Compound	Space group	Case	Functional	Result	lab value
Au	Fm-3m	-	DFT (r2SCAN)	cell volume per atom 18 Å^3/atom	volume = 16.88 Å³/atom (293 K, diffraction)
Y4Sc2InBN8	Pm	-	PET-OMat-S (machine-learned potential)	formation energy per atom -1.3 eV atom⁻¹	-
Ge2Sb2Se2Te3	Cm	+1.5% uniaxial strain along [100], other dimensions held	PET-OMat-S (machine-learned potential)	strain energy Es 0.898 meV per atom; uniaxial stress (tension positive) 0.621 GPa	-
Sr2TiSnO6	Pmm2	-	DFT (LDA)	electron band mass 1.16 m_0	-
Pb2FeNbO6	Fm-3m	-	PBE+U	lattice parameter a 8.093 Å	-
Bi2Te2Se	-	2D form, +2.4% biaxial strain in its plane	PBE0@PBE	IP 6.2 eV	-
Hf2ZrTiN4	Cm	-	DFT (LDA)	shortest center-to-vertex distance in the Hf coordination polyhedron 2.182 Å; largest Hf–ligand distance in the first coordination shell 2.257 Å	-
Ga3PAs2	P3m1	-	HSE06@PBE	calculated energy band gap 1.2 eV	-
monoclinic KO3Cl	-	-	HSE06@PBE	calculated lowest direct band-gap energy E_dir 7.201 eV	band gap = 8.0 eV (reflection and photoemission yield spectra)
K3Au3Bi2	P-6m2	-	DFT (PBEsol)	formation energy per atom 0.0 eV atom⁻¹	-
cubic Ag2O	Pn-3m	-2.4% biaxial strain in the (001) plane	B3LYP	calculated energy band gap 1.5 eV	unstrained Ag2O (Pn-3m): band gap = 1.2 eV (300 K)
WMoSe3Te	P3m1	+2% biaxial strain in the (0001) plane	PET-MAD-S 1.6+D3(BJ) (machine-learned potential)	cell volume per atom 23 Å^3/atom	-
NiPt	P3m1	spins ferromagnetic	revPBE	cell volume per atom 14 Å^3/atom	-
Zn3Bi2S2Cl8	C2/m	-	PBE+D3(BJ)	cell volume per atom 24 Å^3/atom	-
SnZnO2	P4/mmm	-	DFT (PBE)	density of states within about 0.2 eV of the Fermi energy 0.224 states/eV per atom; mean magnitude of the group velocity on the Fermi surface 6.134 10⁵ m/s	-
LaNi3Pb2	P6/mmm	-	DFT (PBE)	cell volume per atom 20 Å^3/atom	-